* C40 TaGe<sub>2</sub>, -0.5% [0001] uniaxial strain: r²SCAN volume 16.0 Å³ per atom; vs measured: unstrained TaGe2 (P6222): volume = 15.79 Å³/atom (diffraction)
* Ag8 Au1 In2 Sb1 [No. 38], (001) plane strained biaxially by +0.8%: GGA-PBEsol density of states within about 0.4 eV of the Fermi level 0.292 states/eV per atom, energy relative to the unstrained cell 0.829 meV/atom, mean in-plane stress, positive in tension 0.888 GPa